{"formula": "CSe2", "sg": "P-3m1, trigonal", "xc": "r²SCAN+rVV10", "electronic DOS in a window of about ±0.2 eV centered on the Fermi energy [states/eV per atom]": 0.569, "⟨v_F⟩ [10⁵ m/s]": 6.227, "total energy with respect to the Pbcn structure [meV/atom]": 756.0}
{"formula": "SnGe2SiO8", "sg": "Cmmm, orthorhombic", "case": "-0.8% [010] uniaxial strain", "xc": "DFT-r2SCAN", "longest Ge–X distance (X = first-shell neighbor) [Å]": 1.908, "average strain perpendicular to the loading direction [%]": 0.090}
{"formula": "Nb5In2Sn", "sg": "I4/mmm, tetragonal", "xc": "DFT-PBEsol", "cell volume per atom [Å³/atom]": 18.6}
{"formula": "PtNiCu2Al6", "sg": "P3m1", "case": "+1% biaxial strain in the (0001) plane", "xc": "revTPSS", "electronic DOS in a window of about ±0.2 eV centered on the Fermi energy [states/eV per atom]": 0.195}
{"formula": "Hf6Co4Cu5Au", "sg": "Amm2", "case": "-2.4% uniaxial strain along [001], other dimensions held", "xc": "MS0", "computed band gap [eV]": 0.00}
{"formula": "Sr3Cu2Zn2As4", "sg": "P-3m1, trigonal", "case": "-1.2% (0001) biaxial strain", "xc": "SevenNet-l3i5 (machine-learned potential)", "cell volume per atom [Å³/atom]": 22.6}
{"formula": "Ti5W3CN3", "sg": "Imm2", "case": "at 8 GPa", "xc": "DFT-r2SCAN", "cell volume per atom [Å³/atom]": 12.1}
{"formula": "LiNCO", "sg": "R-3", "xc": "vdW-DF3-opt2", "directionally averaged hole effective mass (harmonic mean) [mₑ]": 2.951}
{"formula": "MgMnRu2", "sg": "R-3m, rhombohedral", "xc": "DFT-r2SCAN", "enthalpy of formation [eV per atom]": 0.06}
{"formula": "dimorphite (As4S3)", "case": "at 0.5 GPa", "xc": "rev-vdW-DF2", "cell volume per atom [Å³/atom]": 24.7, "measured": "As4S3 (Pnma) at ambient pressure: volume 26.08 Å³/atom (diffraction)"}
{"formula": "C3H6N8O6", "sg": "P-1", "case": "at 1 GPa", "xc": "r²SCAN+rVV10", "remark": "doubtful", "directionally averaged hole effective mass (harmonic mean) [mₑ]": 4.734}
{"formula": "SrMoF6", "sg": "Fm-3m", "xc": "WC", "incompressibility [GPa]": 55}